Simulation summary

With hybrid DFT (HSE06), we obtain for Ti7Al (P4/mmm) a volume per atom of 17.0 A^3/atom.

Calculations on the potassium bismuth sulfide KBiS2 (No. 164) with rMS-RPBEl yield a volume per atom of 28.8 A^3/atom. In experiments on KBiS2 (R-3m), the volume is 27.18 Å³/atom (293 K, diffraction).

Calculations on Ga3Al2P2Sb3 (R3m) (+1% biaxial strain in the (0001) plane) with DFT (PBEsol) yield a volume per atom of 25.5 A^3/atom.

Calculations on the hafnium aluminum boride HfAlB4 (No. 191) (m/n superlattice, m = 1, n = 1) with CHGNet 0.3.0 (machine-learned potential) yield a volume per atom of 9.3 A^3/atom.

Calculations on YPd2Sn (Fm-3m) with SOGGA yield a volume per atom of 18.5 A^3/atom. When YPd2Sn (Fm-3m) is measured, the volume is 18.81 Å³/atom (diffraction).

With PBE0, we obtain for Ba2 F2 Te2 Zn1 (No. 115) a volume per atom of 27.0 A^3/atom.

Calculations on HfCu3Se3S (R3m) with AM05 yield a volume per atom of 22.0 A^3/atom.

With DFT (PBEsol), we obtain for ordered SnGe1.5Si0.5N4 (No. 160) (uniaxial [0001] strain of -0.75%) a volume per atom of 10.7 A^3/atom.

Calculations on Hf2 Se4 Te2 V1 (No. 156) with r2SCAN+rVV10 yield a volume per atom of 25.7 A^3/atom.

With hybrid DFT (HSE06), we obtain for intermetallic TaNi2In (No. 225) a volume per atom of 14.3 A^3/atom.

With PET-OMat-S+D3(BJ) (machine-learned potential), we obtain for antifluorite Ca2Sn (uniaxial [001] strain of -2%) a volume per atom of 34.2 A^3/atom.

Calculations on NiSbTe (Pmn21) with N12 yield a volume per atom of 20.8 A^3/atom.

Calculations on S3 Se3 Sn2 Ti1 (No. 146) with r2SCAN+D3(BJ) yield a volume per atom of 23.7 A^3/atom.

Calculations on As3 Ga4 In3 P4 (No. 160) with DFT (LDA) yield a volume per atom of 23.2 A^3/atom.

With r2SCAN+D3(BJ), we obtain for Cl6 Cu2 Si1 (No. 146) a volume per atom of 20.5 A^3/atom.

With DFT (r2SCAN), we obtain for CaCd3Al (I4mm) (at 2 GPa) a volume per atom of 23.1 A^3/atom.